Simulation summary

Calculations on BiSbS3 [R3m] (-1.5% uniaxial strain along [1-100]) with PBE+D3(BJ) yield an average strain perpendicular to the loading direction of 0.493 %.
Calculations on Co4B3 [C2/c] with PET-OMat-S (machine-learned potential) (remark: without LO-TO splitting) yield a top zone-centre optical mode of 720 cm-1.
With GGA-PBE, we obtain for titanium(III) nitride (TiN) [P63/mmc] a mean atomic volume of 9.9 A^3/atom. Experimentally, TiN (Fm-3m) has a volume of 9.51 Å³/atom (diffraction).
With GGA-PBEsol, we obtain for ScTi4AlN2 [P-6m2] an enthalpy of formation of -1.14 eV per atom.
Calculations on WNb [Pm-3m] with GGA-PBEsol yield a mean atomic volume of 16.5 A^3/atom.
With GGA-PBEsol, we obtain for Co3Ni2Si10 [C2/m] (-1% uniaxial strain along [001]) an a-axis length of 6.534 Å, a length of lattice vector b of 3.779 Å, a lattice constant c of 15.39 Å, a mass per unit volume of 5.075 g/cm^3, an average nearest-neighbour interatomic distance of 2.277 Å and a minimum first-shell distance around Si of 2.247 Å.
Calculations on MgZrN2 [R-3m] with WC yield a mean atomic volume of 11.5 A^3/atom.
With PBE+D4, we obtain for Cu6NBr3 [Fm-3m] a mean atomic volume of 16.9 A^3/atom.
With DFT-LDA, we obtain for NbCoAl2 [P4/mmm] (spins ferromagnetic) a calculated band gap Eg of 0.00 eV.
Calculations on cinnabar mercury(II) telluride [P3121] with HSE06 hybrid DFT yield a calculated lowest direct bandgap of 1.216 eV. When HgTe (zincblende, F-43m) is measured, the band gap is 0.0 eV (298 K, zero-gap, direct).
Calculations on ZrGe2SiO8 [C2] (+1.5% biaxial strain in the (001) plane) with rigid-ion Morse (force field) yield an E(ε) − E(0) of 0.577 meV per atom and an average in-plane stress (tensile positive) of 0.350 GPa.
With GGA-PBE, we obtain for Li2Ag3 [I4/mmm] (remark: doubtful: it includes the strain energy of another functional's geometry) an enthalpy of formation of -0.17 eV per atom.
With r2SCAN meta-GGA, we obtain for chalcopyrite CuGaSe2 [I-42d] (-1.2% biaxial strain in the (001) plane) a mean atomic volume of 21.6 A^3/atom. When unstrained CuGaSe2 (I-42d) is measured, the volume is 21.76 Å³/atom (293 K, diffraction).
With DFT-LDA, we obtain for GeZrO3 [Pm-3m] a calculated lowest direct bandgap of 1.792 eV.
Calculations on FePt2Cu [P4/mmm] with MACE-MPA-0 (machine-learned potential) (remark: not the ground state) yield a mean atomic volume of 14.0 A^3/atom.
Calculations on ZrMo3C2N2 [P-3m1] (biaxially strained by +2% in the (11-20) plane) with GGA-PBEsol yield a near-Fermi-level density of states (DOS, window half-width ≈ 0.2 eV) of 0.353 states/eV per atom, an E(ε) − E(0) of 16.28 meV per atom and an average in-plane stress (tensile positive) of 12.20 GPa.
Calculations on YInGa4Al2N8 [Pm] ([100] axis strained by +2.4%, remaining dimensions unchanged) with GGA-PBE yield a CBM effective mass of 0.18 m₀.
Calculations on Li2IrOsO6 [R3] with PET-OMat-S (machine-learned potential) yield a mean atomic volume of 10.0 A^3/atom.
With MACE-MPA-0 (machine-learned potential), we obtain for lanthanum mononitride (LaN) [Fm-3m] (in the PrN lattice) a vL (polycrystal) of 5.939 km s⁻¹, a polycrystalline shear wave velocity of 3.154 km s⁻¹ and a Debye temperature ΘD from the average sound velocity of 402.8 K. Experimentally, unstrained LaN (B1, Fm-3m) has a Debye temperature of 300 K (calorimetric, computed per mole of metal atoms only, low-temperature specific heat).
With TPSS, we obtain for a sheet of Mo3S5Se (remark: doubtful) a CBM depth below vacuum of 3.93 eV.
With PET-MAD-S 1.6 (machine-learned potential), we obtain for SnZnS2 [Pm] (remark: doubtful: it includes the strain energy of another functional's geometry) an enthalpy of formation of -0.57 eV per atom.
Calculations on WC-type VN [P-6m2] with SevenNet-l3i5 (machine-learned potential) yield a mean atomic volume of 8.6 A^3/atom. In experiments on VN (Fm-3m), the volume is 8.79 Å³/atom (diffraction).
Calculations on W3ReS8 [P-6m2] with GFN1-xTB (tight binding) (remark: doubtful: it relaxed to a cell whose proportions differ from the given one's by over 8%) yield a near-Fermi-level density of states (DOS, window half-width ≈ 0.4 eV) of 0.194 states/eV per atom.
Calculations on TaRhCo2 [P4/mmm] with GGA-PBE yield an enthalpy of formation of -0.34 eV per atom.
With GGA-PBEsol, we obtain for Hf2SiGeTe8 [Pmmm] a mean atomic volume of 30.1 A^3/atom.
Calculations on BiSb3SeTe5 [Cm] (biaxially strained by -3% in the (001) plane) with HSE03 yield a calculated band gap Eg of 0.40 eV.
With GGA-PBE, we obtain for Ba2Bi2O2Se3 [C2/m] (ε_[010] = +1.5%, uniaxial) a CBM effective mass of 0.33 m₀.
Calculations on Ba3Al2Si2 [Immm] (biaxially strained by +1.5% in the (100) plane) with r2SCAN meta-GGA yield an a-axis length of 4.288 Å, a length of lattice vector b of 5.218 Å, a lattice constant c of 20.25 Å, a mass per unit volume of 3.827 g/cm^3, an average nearest-neighbour interatomic distance of 2.981 Å and a minimum first-shell distance around Ba of 3.530 Å. Experiment gives Ba3Al2Si2 (Immm) a = 4.204, b = 5.081, c = 19.57 Å (diffraction, on the paper's own axes).
With GGA-PBEsol, we obtain for Au4CoAgSn6 [P3m1] a near-Fermi-level density of states (DOS, window half-width ≈ 0.4 eV) of 0.443 states/eV per atom.
Calculations on thortveitite-type magnesium diarsenate [C2/m] (ε_[100] = -1%, uniaxial) with WC yield a CBM effective mass of 0.39 m₀.
Calculations on ordered Hf0.5Zr0.5O2 [Pc] (biaxially strained by +3% in the (001) plane) with PET-OMat-S+D3(BJ) (machine-learned potential) yield a mean atomic volume of 12.0 A^3/atom.
With MACE-MPA-0 (machine-learned potential), we obtain for ordered Mg0.75Zn0.25Se [P4/mmm] (remark: without LO-TO splitting) a top zone-centre optical mode of 248 cm-1.